Calculated properties

Compound	Space group	System	Functional	Remark	Result	observed
La3TlZn2	P-3m1	-	PET-OMat-S (machine-learned potential)	-	G_VRH 17.05 GPa; aggregate Young's modulus Y (VRH) 44.91 GPa; highest phonon frequency at q = 0 for the cell used in the calculation 110.6 cm^-1; VRH Poisson's ratio 0.317; longitudinal wave speed cL in a polycrystal 2.951 km s⁻¹; aggregate shear-wave velocity VS 1.528 km s⁻¹	-
Au3NbSe3Te	R3m	-	r²SCAN+D3(BJ)-ATM	without LO-TO splitting	highest-frequency Γ mode without LO–TO splitting 271 cm^-1	-
orthorhombic FePt3B2	Fmm2	-	HISS	-	mean density of states in a window of roughly ±0.2 eV centred on EF 0.228 states/eV per atom; spin polarization ratio near the Fermi energy -29.68 %; maximum site-projected spin moment 3.483 Bohr magnetons	-
hexagonal GeSiC2	P-6m2	-	HSE06+D3(BJ)	-	calculated energy gap 2.10 eV	-
CdSiO3	R-3	-	SevenNet-0 (machine-learned potential)	-	atomic volume 10.7 Å^3/atom	CdSiO3 (P21/c): volume = 12.62 Å³/atom (293 K, diffraction)
monoclinic Ba2CaSnSe3S	Pm	-	DFT (PBEsol)	-	atomic volume 29.7 Å^3/atom	-
cubic CrPdNi4	F-43m	-	DFT (PBEsol)	not the ground state	magnetization M 0.26 μB per atom	-
orthorhombic Sr2CdAsSb	Cmc21	-	DD-r²SCANH	-	calculated energy gap 1.17 eV	-
rhombohedral RaSnF6	R-3	at 3 GPa	r²SCAN+D3(BJ)	-	minimum optical phonon frequency ω_min at the Γ point (imaginary modes negative) 101.7 cm^-1; average ε∞ 2.412; direction-averaged n(0) 1.553; ne − no 0.029	-
zinc-blende cadmium(II) oxide	-	at 3 GPa	DFT (PBEsol)	-	atomic volume 15.9 Å^3/atom	CdO (Fm-3m) at ambient pressure: volume = 12.94 Å³/atom (diffraction)
AuCd4	I4/mmm	-	HISS	-	calculated energy gap 0.00 eV	-
La2GaSi2	P4/mbm	-	PET-OMat-S (machine-learned potential)	-	G_VRH 34.38 GPa; aggregate Young's modulus Y (VRH) 85.53 GPa; elastic modulus C11 64.43 GPa; elastic modulus C12 38.62 GPa; elastic modulus C13 48.92 GPa; elastic modulus C33 137.0 GPa	-